Calculated properties

formula, symmetry, case, theory, result, observed
AlGaO3, Pnma, on the lattice of ScAlO3, r²SCAN, calculated smallest direct gap 2.871 eV, "AlGaO3 (alloy, R-3c): band gap 6.45 eV (film, XPS energy-loss onset)"
Sr2TeCl2, P-3m1, on the lattice of Ca2TeCl2, r2SCAN+D3(BJ), calculated smallest direct gap 3.770 eV, -
B6As5Sb, Cm, -2% biaxial strain in the (001) plane, HSE12s, calculated smallest direct gap 1.792 eV, -
C4H3Cl2NS, P21/c, at 6 GPa, HSE06+D3(BJ), calculated smallest direct gap 3.669 eV; hole mass (harmonic mean over directions) 1.593 m_e, -
TiP2O6F2, P-3, -, CAM-B3LYP, calculated smallest direct gap 7.913 eV, -
Zr2HfS2Se4, P3m1, -, HSE, calculated smallest direct gap 1.732 eV; median energy of the optical transitions 4.496 eV, -
ZnHg2Mg2Se5, Imm2, -, B3LYP, calculated smallest direct gap 1.898 eV, -
Ga2SeS, Cm, -1% uniaxial strain along [100], HSE06+D3, "calculated smallest direct gap 2.671 eV; energy relative to the unstrained cell 0.512 meV/atom; uniaxial stress, positive in tension -0.707 GPa", -
GeH3BCl5PSi, P21/m, at 1 GPa, DD-PBE0, calculated smallest direct gap 5.195 eV, -
Pd3Nb2S8, P-3m1, -, HSE06+D3(BJ), calculated smallest direct gap 2.342 eV, -
C6H8N2O2, P21/c, -, DD-RSH-CAM, calculated smallest direct gap 4.882 eV, -
Zn2HgMg2Te5, I-4m2, -, MN15, calculated smallest direct gap 2.699 eV, -
orthorhombic SZO, Pnma, +3% biaxial strain in the (100) plane, HSE, "calculated smallest direct gap 4.981 eV; energy relative to the unstrained cell 22.07 meV/atom; mean in-plane stress, positive in tension 8.113 GPa", -
HfPbN2, P4/nmm, on the lattice of BaHfN2, DFT-LDA, calculated smallest direct gap 0.627 eV, -
SeOI2, Pmmn, -, HSE06+D3(BJ), calculated smallest direct gap 1.952 eV, -
Ti2ZrAl4O12, R-3, -1.5% uniaxial strain along [11-20], HSE, calculated smallest direct gap 5.026 eV, -
Ge2Mg3ZnO6, P4mm, -, HSE, calculated smallest direct gap 3.076 eV, -
COS, R3m, at 2 GPa, HSE06+D3, calculated smallest direct gap 6.013 eV, -
Cd7ZnSeTe7, R3m, +2% biaxial strain in the (0001) plane, HSE, calculated smallest direct gap 1.220 eV, -
BaBF5, Pmn21, -, r²SCAN, calculated smallest direct gap 8.784 eV, -
thallium oxychloride, Pmmn, -, LDA (VWN), calculated smallest direct gap 0.980 eV, -
Pb4SSe2Te, I-42m, -, r²SCAN, calculated smallest direct gap 0.799 eV, -
Ta2O5, Pbam, +1% uniaxial strain along [100], HSE06@PBE, calculated smallest direct gap 4.847 eV, "unstrained Ta2O5 (Amm2): band gap 4.0 eV (powder, diffuse reflectance)"
hexalithium uranate, R-3m, +1% uniaxial strain along [1-100], HSE, calculated smallest direct gap 4.049 eV, -